First-principles data

r²SCAN+rVV10 gives ZrNi2Si2 (I4/mmm) a formation energy of -0.9 eV/atom.
LDA predicts that ScBi3Se6 (P2_1/m) (remark: doubtful: it includes the strain energy of another functional's geometry) has a formation energy of -0.7 eV/atom.
PBEsol predicts that TiPd3 (I4/mmm) has a formation energy of -0.6 eV/atom. As measured, TiPd3 (P63/mmc) has a formation enthalpy of -260 kJ/mol, or -0.674 eV per atom.
PBEsol+D3 predicts that Ag3PO4 (R3c) (remark: doubtful: it includes the strain energy of another functional's geometry) has a formation energy of -1.0 eV/atom. In experiments on Ag3PO4 (P-43n), the formation enthalpy is -1005 kJ/mol (298 K).
MACE-MPA-0 (machine-learned potential) gives TaNb2VC2 (P3m1) a formation energy of -0.5 eV/atom.
MACE-MPA-0 (machine-learned potential) gives Al6Sb5As (P-62m) a formation energy of 0.0 eV/atom.
r²SCAN+D3(BJ)-ATM predicts that a freestanding sheet of Sn2Mo2S5Se3 (Cm) (1 layer) has a formation energy of -0.4 eV/atom.
vdW-DF-C09 predicts that Mg5Y (R32) (remark: doubtful: it includes the strain energy of another functional's geometry) has a formation energy of 0.0 eV/atom.
r2SCAN gives Sr2PtAuAl12 (I4/mmm) a formation energy of -0.5 eV/atom.
optB86b-vdW gives Cd2Cu3Ga (P63/mmc) (remark: doubtful: it includes the strain energy of another functional's geometry) a formation energy of -0.1 eV/atom.
r²SCAN+D3(BJ) predicts that ScO2 (C2/m) has a formation energy of -3.2 eV/atom.
HSE06 predicts that HfZr4Ag (P4/mmm) (remark: doubtful: it includes the strain energy of another functional's geometry) has a formation energy of 0.0 eV/atom.
LDA gives BaZnSe2 (P42/m) (remark: doubtful: it includes the strain energy of another functional's geometry) a formation energy of -1.3 eV/atom.
PET-OMAD-S+D3(BJ) (machine-learned potential) gives a freestanding sheet of ZrS2IBr (P-1) (1 layer) a formation energy of -1.3 eV/atom.
HSE06 gives LaIrGe2Si (I4mm) (remark: doubtful: it includes the strain energy of another functional's geometry) a formation energy of -0.9 eV/atom.
MACE-MPA-0 (machine-learned potential) predicts that MoWIr2Rh6Ni6 (I-42m) has a formation energy of 0.0 eV/atom.